First-principles data

Task: estimate the r2SCAN result for orthorhombic Sn4Y5 (space group Pnma, orthorhombic).
Answer: net magnetic moment 0.00 μB/atom

Q: What does r2SCAN+U, scaled to measurement give for orthorhombic calcium metaniobate (space group Pbcn, orthorhombic)?
A: The energy of Mn²⁺'s emission from r2SCAN+U is 1.98 eV.

Q: What does r2SCANh give for tetragonal As8Ba8F8LiZn7 (space group I-4m2, tetragonal)?
A: The formation energy is -2.16 eV/atom.

Q: What does HSE06 give for monoclinic In5KS8 (space group C2/m, monoclinic)?
A: The theoretical band gap is 2.39 eV.

Q: What does OFR2 give for cubic Co3Fe5 (space group Im-3m, cubic)?
A: The formation energy is -0.10 eV/atom.

Task: estimate the r2SCAN result for Ta3Cd2N (space group P4132).
Answer: formation energy -0.32 eV/atom

Task: estimate the TDDFT on the F centre (PBE0, in an embedded cluster) result for orthorhombic sodium magnesium fluoride (space group Pnma, orthorhombic).
Answer: mean energy of the F centre's absorption band by TDDFT 5.00 eV, photon energy of the lowest part of the F centre's band by TDDFT 4.783 eV and splitting of the F centre's band by TDDFT 0.51 eV

Q: What does BEEF-vdW against the same structure relaxed again give for rock-salt ScS (space group Fm-3m) (compare: structure)?
A: The energy in BEEF-vdW above the lower structure in its try's report is 17 meV per atom.

Task: estimate the r2SCAN+rVV10 result for CdBiAs (space group P3m1).
Answer: net magnetic moment 0.00 μB/atom

Task: estimate the r2SCAN+U result for cubic MnO6Sr2Ti (space group Fm-3m, cubic).
Answer: volume 11.4 Å³/atom

Q: What does r2SCAN+U+rVV10 give for trigonal Ga2Mn2S5 (space group P-3m1, trigonal)?
A: The volume is 20.0 Å³/atom.

Task: estimate the HSE06 result for orthorhombic perovskite barium titanate.
Answer: theoretical band gap 3.75 eV
Experiment gives BaTiO3 (perovskite) a band gap of 3.2 eV (approximate, undoped).

Task: estimate the r2SCAN result for orthorhombic GaLa2Te (space group Cmcm, orthorhombic).
Answer: formation energy -1.25 eV/atom

Task: estimate the r2SCAN+U result for rhombohedral LaFeO3 (space group R-3c).
Answer: density 6.63 g/cm³ and energy above competing phases 6 meV/atom
Measurements on LaFeO3 (orthorhombic perovskite, Pbnm setting, Pnma) find a density of 6.656 g/cm³ (X-ray density).

Task: estimate the r2SCAN result for monoclinic Ga2O6Ti7 (space group C2/m, monoclinic).
Answer: volume 11.8 Å³/atom

Q: What does r2SCAN+rVV10 give for the (01-12) surface plane of trigonal Cu2GaSc3 (space group P-3m1, trigonal)?
A: The work function is 3.40 eV.

Task: estimate the PBEsol ΔSCF, scaled to measurement result for yttrium hafnate pyrochlore.
Answer: estimated energy of Ce³⁺'s lowest 4f-5d absorption 3.49 eV

Task: estimate the HSE06 result for trigonal In24O72Si23Sn (space group P312, trigonal).
Answer: theoretical band gap 4.26 eV

Task: estimate the r2SCAN result for cubic ordered Ba0.5Ca0.5Hg (space group Fm-3m, cubic).
Answer: volume 31.7 Å³/atom

Task: estimate the HSE06 result for monoclinic Nb4O32P8Rb3Sr (space group C2/m, monoclinic).
Answer: theoretical band gap 0.00 eV

Task: estimate the r2SCAN result for CuHg2GaS4 (space group I-4).
Answer: density 6.26 g/cm³, energy above competing phases 17 meV/atom and cohesive energy 2.89 eV/atom

Task: estimate the r2SCAN+rVV10 result for AgSn3Te4 (space group P2/c).
Answer: volume 29.4 Å³/atom

Task: estimate the r2SCAN result for hexagonal GaGdMg (space group P-62m, hexagonal).
Answer: shear modulus 49 GPa and Young's modulus 116 GPa

Q: What does r2SCAN give for the (10-10) surface plane of hexagonal CuSn3Zr5 (space group P6_3/mcm, hexagonal)?
A: The surface energy is 1.44 J/m2.

Q: What does SCAN give for interstitial B in Hf7SiO16 (space group P1)?
A: The volume that one added B atom takes up is 18.7 Å³.

Q: What does r2SCAN give for tetragonal dimolybdenum boride?
A: The elongation of the equilibrium shape is 1.01, the flatness of the equilibrium shape is 1, the mean surface energy of the equilibrium shape is 3.16 J/m², the formation energy of a 5 nm particle is -0.030 eV per atom and the sphericity of the equilibrium shape is 0.97.

Q: What does r2SCAN+U give for monoclinic zinc tungstate (space group P2/c, monoclinic)?
A: The net magnetic moment is 0.00 μB/atom.

Q: What does HSE06 give for CuPN2 (space group I-42d)?
A: The theoretical least direct gap is 3.60 eV.

Q: What does r2SCAN+U give for cubic FeMg6O8 (space group Fm-3m, cubic)?
A: The density is 3.76 g/cm³.

Q: What does r2SCAN+rVV10 give for hexagonal germanium dioxide (non-spin-polarized)?
A: The density is 4.39 g/cm³ and the cohesive energy is 5.05 eV/atom.
Experiment gives GeO2 (hexagonal, P3121) a density of 4.23 g/cm³ (298 K) and a cohesive energy of 4.9094 eV per atom (0 K).

Q: What does r2SCAN give for monoclinic Ba2Rh2Sn (space group C2/c, monoclinic)?
A: The bulk modulus is 58 GPa.

Task: estimate the r2SCAN result for tetragonal NTaZr (space group P4/nmm, tetragonal).
Answer: formation energy -1.29 eV/atom